{"compound": "NbMo3S4Se4", "space_group": "P-6m2", "method": "optB88-vdW", "remark": "doubtful: it includes the strain energy of another functional's geometry", "formation energy [eV per atom]": -0.9}
{"compound": "ZrNb2CN2", "space_group": "P-3m1", "method": "DFT-PBEsol", "formation energy [eV per atom]": -1.3}
{"compound": "CoPdZn2", "space_group": "P4/mmm", "method": "GAM", "remark": "doubtful: it includes the strain energy of another functional's geometry", "formation energy [eV per atom]": -0.2}
{"compound": "ordered W0.8Mo0.2S1.2Te0.8", "space_group": "Cm", "method": "PET-MAD-S 1.6+D3(BJ) (machine-learned potential)", "formation energy [eV per atom]": -0.6}
{"compound": "SrNiGe2", "space_group": "R-3m", "method": "DFT-r2SCAN", "formation energy [eV per atom]": -0.5}
{"compound": "Pd4S", "space_group": "P-421c", "method": "DFT-r2SCAN", "formation energy [eV per atom]": -0.2, "observed": "formation enthalpy = -68 kJ/mol (298 K, thermochemical tables)"}
{"compound": "Fe4Pt2Pd2GaSi2Ge", "space_group": "I4mm", "method": "SCAN+rVV10", "remark": "doubtful: it includes the strain energy of another functional's geometry", "formation energy [eV per atom]": -0.4}
{"compound": "ordered Ga0.5Al0.375In0.125As0.75Sb0.25", "space_group": "Cm", "method": "N12", "remark": "doubtful: it includes the strain energy of another functional's geometry", "formation energy [eV per atom]": -0.2}